Computed values

When B2 ErAu is calculated with OFR2, the heat of formation is -0.91 eV per atom.

When C54 TiSi2 [Fddd] is calculated with PBE+D3, the C33 is 443 GPa, the C44 is 76.5 GPa and the C66 is 129 GPa.

We ran rev-vdW-DF2 on Na2MnGe2Se6 [I4/mcm, tetragonal] and found that its heat of formation is -0.55 eV per atom.

We ran PET-MAD, Reuss's bound at 300 K, on a structure that the potential relaxed and DFT didn't on bcc W and found that its B0 is 232 GPa. Experimentally, it has a bulk modulus of 308 GPa (bcc, earlier compression experiment).

When alpha-Bi2O3 is calculated with HSEsol, the atomic volume is 16.2 Å³ per atom. As measured, it has a volume of 16.47 Å³/atom (diffraction).

When joegoldsteinite (MnCr2S4) is calculated with OFR2, the atomic volume is 17.7 Å³ per atom. Experimentally, it has a volume of 18.45 Å³/atom (diffraction).

When Sr2Bi2O5 [Pnma, orthorhombic] is calculated with LAK, the calculated band gap is 2.67 eV.

When Cs2Sb [Pnma, orthorhombic] is calculated with HSE06+D3, the heat of formation is -0.55 eV per atom.

We ran LAK on CsCdAuS2 [Cmme, orthorhombic] and found that its length of lattice vector a is 6.843 Å, its b-axis lattice constant is 14.166 Å and its cell length c is 6.212 Å. Measurements on it find a = 6.583, b = 14.055, c = 6.037 Å (diffraction, on the paper's own axes).

When Ni3TeO6 [R3, rhombohedral] is calculated with r²SCANh, the calculated minimum direct energy gap is 3.15 eV. When it is measured, the optical gap is 2.6 eV (roughly, the onset of strong interband transitions, at 4.2 and 300 K, from optical transmittance, on a single crystal).

We ran DFT (PBEsol) on LuPd3 [Pm-3m] and found that its atomic volume is 16.2 Å³ per atom. When LuPd3 (Pm-3m) is measured, the volume is 16.43 Å³/atom (diffraction).

When KV2O4(IO3)3 [Ima2, orthorhombic] is calculated with r2SCAN meta-GGA, the heat of formation is -1.29 eV per atom.

We ran RPBE on ZrSiS [P4/nmm, tetragonal] and found that its B0 is 116 GPa. In the lab, it shows a bulk modulus of 141 GPa (tetragonal PbFCl-type, high-pressure synchrotron XRD).

We ran r²SCAN0 on Mn3Si [Fm-3m, cubic] and found that its heat of formation is 0.03 eV per atom. Experimentally, it has a formation enthalpy of -137 kJ/mol (298 K).

We ran r2SCAN meta-GGA on AlB2-type HfB2 and found that its heat of formation is -1.09 eV per atom. Measurements on HfB2 (P6/mmm) find a formation enthalpy of -335.98 kJ/mol (AlB2 type, 298 K).

We ran PBE0 on KInS2 [C2/c, monoclinic] (on the r2SCAN+rVV10 structure) and found that its calculated band gap is 3.93 eV.

We ran vdW-DF2 on La4Ni3O10 [Cmce] and found that its atomic volume is 13.3 Å³ per atom. As measured, La4Ni3O10 (Cmce) has a volume of 12.16 Å³/atom (diffraction).

When NaCl-type LaTe is calculated with HSEsol, the heat of formation is -1.83 eV per atom. Measurements on LaTe (Fm-3m) find a formation enthalpy of -279.2 kJ/mol (298 K, Knudsen effusion mass spectrometry).

We ran LAK on diamond cubic Si [Fd-3m, cubic] (remark: the same as without the splitting, since it has no polar mode) and found that its highest zone-centre mode frequency (LO/TO splitting included) is 524 cm-1. Experiment gives it a zone-centre LO phonon of 15.69 THz (diamond).

When Fe3Al2Si3O12 [Ia-3d, cubic] is calculated with HSEsol, the calculated band gap is 3.69 eV.

We ran r²SCAN+D3 on rocksalt TaC [Fm-3m, cubic] and found that its heat of formation is -0.71 eV per atom. Experiment gives TaC (Fm-3m) a formation enthalpy of -144.1 kJ/mol (298 K).

We ran DFT (PBEsol) on Li2In2SiSe6 [Cc] and found that its atomic volume is 24.9 Å³ per atom. Experimentally, it has a volume of 25.07 Å³/atom (296 K, diffraction).

When CuMnO2 [C2/m] (on the r2SCAN+U structure) is calculated with r²SCAN with its own U and V, the calculated band gap is 0.79 eV.

When fluorite-type SrCl2 [Fm-3m, cubic] is calculated with HSE06 hybrid DFT, the calculated band gap is 6.56 eV. In the lab, SrCl2 (Fm-3m) shows a band gap of 7.5 eV.